First-principles data

cubic SrSnO3 [Pm-3m] by r²SCAN+rVV10 -> bulk modulus 171 GPa
La-Pd-Al compound La3Pd4Al4 [Immm], neutral Pd vacancy by r2SCAN -> change of the net moment by a vacancy 0.00 μB
Pb2SbI [R-3m], Ga interstitial defect by the study of a defect (r²SCAN+rVV10, against HSE06's band edges) -> defect's formation energy in mid-gap, under the growth that favours it 1.92 eV, interstitial's formation energy in mid-gap, from its element 1.73 eV
Cs3AcF6 (cesium actinium fluoride) [P2_1/c] by r2SCAN -> electronic permittivity by r2SCAN 2.12
Ca2Zn12Al5 [R-3m] by r2SCAN -> theoretical band gap 0.00 eV
PdSO3 [C2/m], (010) surface by r²SCAN+rVV10 -> ionization energy 6.78 eV
wolframite NiWO4 by r²SCAN+U -> largest atomic moment 1.70 μB, magnetisation 0.00 T, lead of parallel spins over the best other order -8 meV per magnetic atom; vs observed: ordered moment 2.25 μB (for Ni, by neutron diffraction, on a single crystal)
Cd5Te4S [R3m] by DD-r²SCANH with spin-orbit coupling -> excess of the least direct gap over the band gap by DD-r2SCANH 0.00 eV
Au-Zn-Al compound AuZnAl [Fddd], (100) slab by r2SCAN -> surface energy 1.11 J/m2
Y16FeSe15S16 [P1] by HSE06 -> theoretical band gap 0.00 eV
Fe-Pd compound FePd5 [Cmmm] by r2SCAN -> net magnetic moment 0.88 μB/atom
Bi3Ga5O12 (bismuth gallium oxide) [Ia-3d] by HSE06 -> theoretical least direct gap 4.56 eV